## SrSe2Te [P-42_1m, No. 113]
WC results
remark: doubtful: it includes the strain energy of another functional's geometry
formation energy: -1.0 eV atom⁻¹

## Cu4Pd6ZnMg [P-3m1, No. 164], m/n superlattice, m = 1, n = 1
DFT (PBEsol) results
formation energy: -0.3 eV atom⁻¹

## YLuBi2O8 [C2], 1 + 1 superlattice
DFT (PBEsol) results
formation energy: -2.1 eV atom⁻¹

## FeVTa2 [P4/mmm, No. 123]
DFT (PBEsol) results
formation energy: -0.1 eV atom⁻¹

## RhIrCr2Nb4 [P4/mmm, No. 123], m/n superlattice, m = 1, n = 1
DFT (r2SCAN) results
formation energy: -0.2 eV atom⁻¹

## Mg3Pt [Pm-3m, No. 221]
RPA@r2SCAN results
formation energy: -0.5 eV atom⁻¹
experiment: Mg3Pt (P63cm): formation enthalpy -215.6 kJ/mol (powder, 298 K, solution calorimetry)

## LaGaTeSe [Pm], 4 + 4 superlattice
MACE-MPA-0 (machine-learned potential) results
formation energy: -1.2 eV atom⁻¹

## Ni2CoMn [P4/mmm, No. 123]
rSCAN results
remark: doubtful: it includes the strain energy of another functional's geometry
formation energy: -0.1 eV atom⁻¹

## Sc4RuCuAgGa [R-3m], 2 + 2 superlattice
SevenNet-0 (machine-learned potential) results
formation energy: -0.5 eV atom⁻¹

## YPd2SiP [I4mm]
hybrid DFT (HSE06) results
remark: doubtful: it includes the strain energy of another functional's geometry
formation energy: -1.2 eV atom⁻¹

## AlCsAsH [P3m1, No. 156]
TPSS results
formation energy: -0.5 eV atom⁻¹

## L12 Pt3Fe
rVV10 results
remark: not the ground state
formation energy: -0.2 eV atom⁻¹
experiment: formation enthalpy -82.6 kJ/mol, or -0.214 eV per atom (give or take 0.024)